Calculated properties

r2SCAN+U run on BaCoP2O7 (P-1) finished: highest phonon frequency ω_max = 1254 cm⁻¹, highest longitudinal-optic mode frequency at the Brillouin zone centre = 1254 cm⁻¹, average phonon wavenumber = 467 cm⁻¹, Debye temperature ΘD based on the mean phonon frequency ⟨ω⟩ = 897 K, width of the widest forbidden frequency range between phonon bands = 135 cm⁻¹, zero-point energy = 86.9 meV atom⁻¹
r2SCAN+U+rVV10 run on W2NCl8 (P-1) finished: highest phonon frequency ω_max = 707 cm⁻¹, highest longitudinal-optic mode frequency at the Brillouin zone centre = 707 cm⁻¹, average phonon wavenumber = 211 cm⁻¹, Debye temperature ΘD based on the mean phonon frequency ⟨ω⟩ = 405 K, width of the widest forbidden frequency range between phonon bands = 280 cm⁻¹, zero-point energy = 39.3 meV atom⁻¹
r2SCAN+U run on NiScF5 (C2/c) finished: highest phonon frequency ω_max = 711 cm⁻¹, highest longitudinal-optic mode frequency at the Brillouin zone centre = 711 cm⁻¹, average phonon wavenumber = 287 cm⁻¹, Debye temperature ΘD based on the mean phonon frequency ⟨ω⟩ = 551 K, width of the widest forbidden frequency range between phonon bands = 0 cm⁻¹, zero-point energy = 53.4 meV atom⁻¹
r²SCAN run on CrGeON (Pmc2_1) (remark: has imaginary modes; may be too low, without LO-TO splitting) finished: highest phonon frequency ω_max = 786 cm⁻¹
r²SCAN run on Tb3GaO6 (Cmc2_1) finished: highest phonon frequency ω_max = 683 cm⁻¹, highest longitudinal-optic mode frequency at the Brillouin zone centre = 683 cm⁻¹, average phonon wavenumber = 325 cm⁻¹, Debye temperature ΘD based on the mean phonon frequency ⟨ω⟩ = 624 K, width of the widest forbidden frequency range between phonon bands = 28 cm⁻¹, zero-point energy = 60.5 meV atom⁻¹
r²SCAN run on Mg30CdZnO32 (P4/mmm) finished: highest phonon frequency ω_max = 718 cm⁻¹, highest longitudinal-optic mode frequency at the Brillouin zone centre = 713 cm⁻¹, average phonon wavenumber = 388 cm⁻¹, Debye temperature ΘD based on the mean phonon frequency ⟨ω⟩ = 745 K, width of the widest forbidden frequency range between phonon bands = 17 cm⁻¹, zero-point energy = 72.2 meV atom⁻¹
r2SCAN+U run on MgMnInO4 (P4_122) finished: highest phonon frequency ω_max = 699 cm⁻¹, average phonon wavenumber = 364 cm⁻¹, Debye temperature ΘD based on the mean phonon frequency ⟨ω⟩ = 699 K, width of the widest forbidden frequency range between phonon bands = 0 cm⁻¹, zero-point energy = 67.7 meV atom⁻¹, gravimetric heat capacity at constant volume (298 K) = 0.515 kJ/(kg K)
r2SCAN+rVV10 run on Ba2SnSe2S2 (P2_1/m) finished: highest phonon frequency ω_max = 377 cm⁻¹, highest longitudinal-optic mode frequency at the Brillouin zone centre = 377 cm⁻¹, average phonon wavenumber = 139 cm⁻¹, Debye temperature ΘD based on the mean phonon frequency ⟨ω⟩ = 267 K, width of the widest forbidden frequency range between phonon bands = 64 cm⁻¹, zero-point energy = 25.9 meV atom⁻¹
r²SCAN run on BaCa2RhO5 (Immm) (remark: may be too low, without LO-TO splitting) finished: highest phonon frequency ω_max = 841 cm⁻¹
r2SCAN+rVV10 run on Bi2SnTe4 (R-3m) finished: highest phonon frequency ω_max = 144 cm⁻¹, average phonon wavenumber = 82 cm⁻¹, Debye temperature ΘD based on the mean phonon frequency ⟨ω⟩ = 156 K, width of the widest forbidden frequency range between phonon bands = 0 cm⁻¹, zero-point energy = 15.2 meV atom⁻¹, gravimetric heat capacity at constant volume (298 K) = 0.164 kJ/(kg K) [experimental value: Debye temperature = 184 K (single crystal, calorimetric, T^3 term of low-temperature heat capacity)]
r²SCAN run on YAsS (Pnma) (remark: may be too low, without LO-TO splitting) finished: highest phonon frequency ω_max = 303 cm⁻¹
r2SCAN+rVV10 run on BiS2 (C2/m) finished: highest phonon frequency ω_max = 466 cm⁻¹, average phonon wavenumber = 168 cm⁻¹, Debye temperature ΘD based on the mean phonon frequency ⟨ω⟩ = 322 K, width of the widest forbidden frequency range between phonon bands = 150 cm⁻¹, zero-point energy = 31.2 meV atom⁻¹, gravimetric heat capacity at constant volume (298 K) = 0.255 kJ/(kg K)
r²SCAN run on BaH2TeO2F4 (Pmn21) finished: highest phonon frequency ω_max = 3545 cm⁻¹, average phonon wavenumber = 542 cm⁻¹, Debye temperature ΘD based on the mean phonon frequency ⟨ω⟩ = 1039 K, width of the widest forbidden frequency range between phonon bands = 2315 cm⁻¹, zero-point energy = 100.7 meV atom⁻¹, gravimetric heat capacity at constant volume (298 K) = 0.490 kJ/(kg K)
r²SCAN run on In3(PO4)2 (I-43d) finished: highest phonon frequency ω_max = 1113 cm⁻¹, highest longitudinal-optic mode frequency at the Brillouin zone centre = 1113 cm⁻¹, average phonon wavenumber = 430 cm⁻¹, Debye temperature ΘD based on the mean phonon frequency ⟨ω⟩ = 825 K, width of the widest forbidden frequency range between phonon bands = 295 cm⁻¹, zero-point energy = 80.0 meV atom⁻¹
r2SCAN+rVV10 run on Ba2Hf3S8 (C2/m) finished: highest phonon frequency ω_max = 364 cm⁻¹, average phonon wavenumber = 186 cm⁻¹, Debye temperature ΘD based on the mean phonon frequency ⟨ω⟩ = 357 K, width of the widest forbidden frequency range between phonon bands = 0 cm⁻¹, zero-point energy = 34.6 meV atom⁻¹, gravimetric heat capacity at constant volume (298 K) = 0.280 kJ/(kg K)
r2SCAN+rVV10 run on ErSeI (Pmmn) finished: highest phonon frequency ω_max = 229 cm⁻¹, highest longitudinal-optic mode frequency at the Brillouin zone centre = 229 cm⁻¹, average phonon wavenumber = 109 cm⁻¹, Debye temperature ΘD based on the mean phonon frequency ⟨ω⟩ = 209 K, width of the widest forbidden frequency range between phonon bands = 0 cm⁻¹, zero-point energy = 20.3 meV atom⁻¹